Simulation summary

According to PBEsol+D3(BJ), CdGa2Se4 (P-42m) has a formation energy of -0.53 eV atom⁻¹.

At the sX-LDA level, intermetallic TlBi (#123) shows a theoretical band gap E_g of 0.00 eV.

At the HSE level, double perovskite Ba2CdWO6 shows a softest optical mode frequency at q = 0 (negative if unstable) of -83.17 cm⁻¹.

At the GGA-PBEsol level, cubic lutetium dihydride shows a bulk resistivity at room temperature of 11.5 μΩ cm. Experiment gives it a resistivity of 9.3 μΩ cm (cubic fluorite, 295 K, four-probe resistivity).

According to GGA-PBEsol, intermetallic AgSn (#11) has a formation energy of -0.01 eV atom⁻¹.

According to PET-MAD-S 1.6 (machine-learned potential), ordered In0.4Ga0.6Sb (#160) has a K_0 of 44 GPa.

At the LDA level, the calcium nickel fluoride CaNiF6 (#148) shows a theoretical lowest direct bandgap of 1.356 eV.

At the r²SCAN level, In4N3P (#156) (remark: without LO-TO splitting) shows a highest phonon wavenumber at q = 0 (without LO–TO splitting) of 553 cm⁻¹.

According to rVV10, MoTeS4 (#10) (biaxially strained by +2% in the (100) plane) (remark: doubtful: it relaxed to a cell whose proportions differ from the given one's by over 8%) has an electronic density of states near the Fermi level (within about 0.2 eV) of 0.542 states/eV per atom, a spin polarisation in the vicinity of the Fermi level of -10.01 %, a largest on-site spin moment of 0.448 μ_B, an E_strain of 7.399 meV/atom and a mean in-plane stress (negative in compression) of 2.521 GPa.

According to GGA-PBEsol, intermetallic LaSc2Ga3 (#123) (biaxially strained by +1.6% in the (001) plane) has a V/N of 20.7 Å³ per atom.

According to WC, orthorhombic tungsten diphosphide (biaxially strained by -2% in the (001) plane) has an electronic density of states near the Fermi level (within about 0.2 eV) of 0.164 states/eV per atom.

According to r²SCAN+SOC, intermetallic In7Sn2 (#162) (biaxially strained by +0.8% in the (11-20) plane) has an E_strain of 0.581 meV/atom and a mean in-plane stress (negative in compression) of 0.557 GPa.

At the LDA level, TiPdGe (F-43m) (-0.75% biaxial strain in the (110) plane) shows an E_strain of 1.793 meV/atom and a mean in-plane stress (negative in compression) of -2.066 GPa.

According to LDA, HfSn2GeO8 (C2/m) (remark: doubtful: it includes the strain energy of another functional's geometry) has a formation energy of -2.44 eV atom⁻¹.

According to GGA-PBEsol, the titanium niobium molybdenum nitride Ti2NbMoN4 (#187) has a V/N of 9.9 Å³ per atom.

At the r²SCAN+rVV10 level, GeS (germanium(II) sulfide) (#156) (+2% (0001) biaxial strain, out-of-plane dimension fixed) shows an E_strain of 5.979 meV/atom and a mean in-plane stress (negative in compression) of 2.067 GPa.

At the HSE level, chalcopyrite AISe (uniaxial [110] strain of -1.5%) shows a ⟨ε_⊥⟩ of 0.521 %.

According to HSE, Ag2HgSnS2Se2 (#5) has a CBM effective mass of 0.09 m_0.

According to vdW-DF-C09, ordered In0.5Ga0.5N (#166) (external pressure of 3 GPa) has a theoretical band gap E_g of 0.36 eV. When In0.5Ga0.5N (alloy, wurtzite, P63mc) is measured, the band gap is 1.75 eV (film, 295 K, optical absorption).

According to HSE, CaRh3InGe (P-6m2) has a formation energy of -0.67 eV atom⁻¹.

According to PET-OMat-S (machine-learned potential), LaAlPAs (#8) has a formation energy of -0.83 eV atom⁻¹.

At the PET-OMat-S+D3(BJ) (machine-learned potential) level, CuSiO3 (copper(II) metasilicate) (#51) (uniaxial [010] strain of +1.5%) (remark: not the ground state; without LO-TO splitting) shows a highest phonon wavenumber at q = 0 (without LO–TO splitting) of 959 cm⁻¹.

According to GGA-PBEsol, intermetallic Ca2PdNiZn (#44) (biaxially strained by +3% in the (001) plane) has a V/N of 20.3 Å³ per atom.

According to r²SCAN+SOC, intermetallic YAuAgGa (#44) has an electronic density of states near the Fermi level (within about 0.4 eV) of 0.336 states/eV per atom.

At the HSE level, YAgAs (P-6m2) (on the lattice of YPdAs) shows an electronic density of states near the Fermi level (within about 0.2 eV) of 0.434 states/eV per atom and a mean magnitude of the group velocity on the Fermi surface of 5.384 10⁵ m/s.

At the MS2 level, the cesium platinum selenide Cs2Pt3Se4 (#69) (remark: doubtful: it includes the strain energy of another functional's geometry) shows a formation energy of -0.70 eV atom⁻¹.

According to GGA-PBEsol, CsSiS3 (#2) (uniaxial [100] strain of +1.5%) has an E_strain of 1.526 meV/atom and a uniaxial stress (+ tensile, − compressive) of 1.188 GPa.

At the r²SCAN level, Ga4AlBSb6 (#156) (remark: without LO-TO splitting) shows a highest phonon wavenumber at q = 0 (without LO–TO splitting) of 548 cm⁻¹.

At the HSE12s level, intermetallic Rh4GaAlSn2 (#47) shows a V/N of 14.9 Å³ per atom.

According to r²SCAN, intermetallic LiScAuAl (#216) (lattice fixed to that of LiScAuGa) has a theoretical band gap E_g of 0.55 eV.

According to r²SCAN+D3(BJ), the silver lanthanum yttrium selenide Ag2LaYSe4 (#10) (remark: doubtful) has a CBM effective mass of 0.90 m_0.

According to GGA-PBEsol, CaHfO3 (calcium hafnium oxide) (#63) has a theoretical lowest direct bandgap of 3.172 eV.